- Sn$_2$PbCaO$_6$ (space group P4/mmm, No. 123): PBEsol theoretical density 7.263 g/cc, mean nearest-neighbor separation 2.189 Å, length of lattice vector a 5.727 Å, c 4.047 Å, average Sn-site bond length (6 nearest neighbors) 2.025 Å
- Pt$_3$Ni$_6$TaTi$_2$ (space group Pmm2, No. 25): LDA theoretical density 13.50 g/cc, mean nearest-neighbor separation 2.549 Å, length of lattice vector a 3.715 Å, b-axis lattice constant 3.724 Å, c 10.80 Å, average Ni-site bond length (12 nearest neighbors) 2.584 Å
- PtSSe (space group P$\bar{3}$m1, No. 164): PBE+D3(BJ) theoretical density 9.209 g/cc, mean nearest-neighbor separation 2.461 Å, length of lattice vector a 3.673 Å, c 9.448 Å, average Pt-site bond length (6 nearest neighbors) 2.461 Å
- GeSc$_3$SbSe$_7$ (space group P3m1, No. 156): rVV10 theoretical density 4.806 g/cc, mean nearest-neighbor separation 2.739 Å, length of lattice vector a 3.969 Å, c 22.34 Å, average Sc-site bond length (6 nearest neighbors) 2.768 Å
- TaMoN (space group P4/nmm): PBE theoretical density 12.90 g/cc, mean nearest-neighbor separation 2.192 Å, length of lattice vector a 3.092 Å, c 7.836 Å, mean first-shell distance at the Mo site 2.184 Å [observed: a = 3.081, c = 7.8 Å (Z phase, filled θ-CuTi type)]
- zinc chloride (space group P$\bar{3}$m1, No. 164): rev-vdW-DF2 theoretical density 3.563 g/cc, mean nearest-neighbor separation 2.473 Å, length of lattice vector a 3.562 Å, c 5.779 Å, average Zn-site bond length (6 nearest neighbors) 2.473 Å [observed: ZnCl2 (α, I-42d): density = 2.91 g/cm³]
- Mo$_3$Ti$_3$C$_2$P$_4$ (space group P$\bar{3}$m1, No. 164): r²SCAN theoretical density 6.011 g/cc, mean nearest-neighbor separation 2.347 Å, length of lattice vector a 3.168 Å, c 18.41 Å, average P-site bond length (6 nearest neighbors) 2.469 Å
- CuAu-ordered Ga2SbAs (space group P-4m2): PBEsol theoretical density 5.463 g/cc, mean nearest-neighbor separation 2.522 Å, length of lattice vector a 4.164 Å, c 5.891 Å, average Sb-site bond length (4 nearest neighbors) 2.611 Å
- lanthanum arsenide (space group F$\bar{4}$3m, No. 216): PBEsol theoretical density 4.678 g/cc, mean nearest-neighbor separation 2.910 Å, length of lattice vector a 6.721 Å, shortest La nearest-neighbor distance 2.910 Å
- PdCuSn2 (space group P3m1): PBEsol theoretical density 8.918 g/cc, mean nearest-neighbor separation 2.641 Å, length of lattice vector a 4.064 Å, average Pd-site bond length (8 nearest neighbors) 2.713 Å
- InBO3 (space group Pmmn): PBE theoretical density 5.012 g/cc, mean nearest-neighbor separation 1.503 Å, length of lattice vector a 3.545 Å, b-axis lattice constant 5.211 Å, c 6.228 Å, average In-site bond length (12 nearest neighbors) 2.652 Å
- AlScGaInS$_6$ (space group Cm, No. 8): PBE theoretical density 3.578 g/cc, mean nearest-neighbor separation 2.393 Å, length of lattice vector a 16.82 Å, b-axis lattice constant 3.706 Å, c 7.012 Å, β (conventional cell) 107.6 degrees
- ordered Sc$_{0.75}$In$_{0.25}$N (space group P$\bar{4}$3m, No. 215): PBE theoretical density 4.259 g/cc, mean nearest-neighbor separation 2.121 Å, length of lattice vector a 4.921 Å, average Sc-site bond length (4 nearest neighbors) 2.111 Å
- GaInLu$_2$O$_6$ (space group P$\bar{3}$m1, No. 164): PBE theoretical density 7.750 g/cc, mean nearest-neighbor separation 2.141 Å, length of lattice vector a 3.495 Å, c 12.77 Å, average Lu-site bond length (5 nearest neighbors) 2.101 Å
- rutile niobium dioxide (space group P4$_2$/mnm, No. 136): PBE theoretical density 5.775 g/cc, mean nearest-neighbor separation 2.031 Å, length of lattice vector a 4.960 Å, c 2.920 Å, average Nb-site bond length (6 nearest neighbors) 2.061 Å [observed: density = 5.9 g/cm³ (rutile type), a = 4.84 Å (rutile)]
- ZnSiN2 (space group P-6m2): PBE+D3(BJ) theoretical density 4.376 g/cc, mean nearest-neighbor separation 1.810 Å, length of lattice vector a 3.136 Å, c 5.414 Å, average Si-site bond length (3 nearest neighbors) 1.810 Å
- ordered Ga$_{0.2}$Sc$_{0.8}$N (space group R3m, No. 160): PBE theoretical density 3.779 g/cc, mean nearest-neighbor separation 2.068 Å, length of lattice vector a 3.409 Å, c 41.85 Å, average Sc-site bond length (4 nearest neighbors) 2.102 Å
- Ga$_3$PAs$_2$ (space group Imm2, No. 44): PBEsol theoretical density 4.960 g/cc, mean nearest-neighbor separation 2.389 Å, length of lattice vector a 3.952 Å, b-axis lattice constant 11.85 Å, c 5.579 Å, average Ga-site bond length (4 nearest neighbors) 2.418 Å
- Sn$_2$N$_2$S (space group P6$_3$/mmc, No. 194): PBEsol theoretical density 6.626 g/cc, length of lattice vector a 3.559 Å, c 13.59 Å
- PbGeCSe (space group R3m): rev-vdW-DF2 theoretical density 7.699 g/cc, mean nearest-neighbor separation 2.215 Å, length of lattice vector a 3.255 Å, c 26.16 Å, average Ge-site bond length (3 nearest neighbors) 1.962 Å
- CaF2-type nickel disilicide, -0.75% axial strain in the [110] direction: PBE theoretical density 4.740 g/cc, mean nearest-neighbor separation 2.353 Å, minimum first-shell coordination distance d$_{min}$ of Si 2.353 Å, longest Si bond length in the first coordination shell 2.358 Å, mean ε$_{trans}$ 0.272 % [observed: unstrained NiSi2 (cubic, Fm-3m): density = 4.83 g/cm³ (298 K)]
- Zr$_5$Te$_4$ (space group I4/m, No. 87): r²SCAN theoretical density 7.011 g/cc, mean nearest-neighbor separation 2.953 Å, length of lattice vector a 10.86 Å, c 3.882 Å, mean first-shell distance at the Zr site 3.051 Å [observed: a = 10.766, c = 3.842 Å (293 K, diffraction)]
- Mn3InC (space group Pm-3m), spins alternating (111) planes: PBEsol theoretical density 8.324 g/cc, mean nearest-neighbor separation 2.091 Å
- Nb$_2$MoN$_3$ (space group P$\bar{3}$m1, No. 164): PBEsol theoretical density 8.707 g/cc, mean nearest-neighbor separation 2.166 Å, length of lattice vector a 3.085 Å, c 7.491 Å, average Mo-site bond length (6 nearest neighbors) 2.171 Å
- Ba$_2$As$_2$O$_5$ (space group P2$_1$/c, No. 14): PBE theoretical density 5.039 g/cc, mean nearest-neighbor separation 1.997 Å, length of lattice vector a 6.968 Å, b-axis lattice constant 7.438 Å, c 6.415 Å, β (conventional cell) 90.03 degrees
- FeCo3 (space group Pm-3m): PBE theoretical density 8.694 g/cc, mean nearest-neighbor separation 2.505 Å, length of lattice vector a 3.542 Å, shortest Co nearest-neighbor distance 2.505 Å
- CdPdAl2 (space group Fm-3m): PBE theoretical density 6.732 g/cc, mean nearest-neighbor separation 2.796 Å, length of lattice vector a 6.457 Å, average Cd-site bond length (8 nearest neighbors) 2.796 Å
- K2SeBr6 (space group Fm-3m), -0.5% uniaxial strain along [110]: r²SCAN theoretical density 3.671 g/cc, mean nearest-neighbor separation 2.825 Å, minimum first-shell coordination distance d$_{min}$ of K 3.691 Å, longest K bond length in the first coordination shell 3.711 Å, mean ε$_{trans}$ 0.133 %
- In2GaAlS6 (space group R3, No. 146), R3 order with 62% unlike pairs: PBEsol theoretical density 4.381 g/cc, mean nearest-neighbor separation 2.435 Å, length of lattice vector a 6.324 Å, c 34.05 Å
- NaCuGa2O4 (space group P-6m2): PBEsol theoretical density 5.173 g/cc, mean nearest-neighbor separation 1.956 Å, length of lattice vector a 2.999 Å, c 11.95 Å, average Na-site bond length (2 nearest neighbors) 2.103 Å
- InYAl2N4 (space group P-42m): PBE theoretical density 4.776 g/cc, mean nearest-neighbor separation 2.013 Å, length of lattice vector a 4.715 Å, c 4.905 Å, average Y-site bond length (4 nearest neighbors) 2.216 Å
- PbPd$_5$Si (space group R3m, No. 160): PBE theoretical density 10.60 g/cc, mean nearest-neighbor separation 2.556 Å, length of lattice vector a 4.353 Å, c 21.99 Å, average Si-site bond length (11 nearest neighbors) 2.701 Å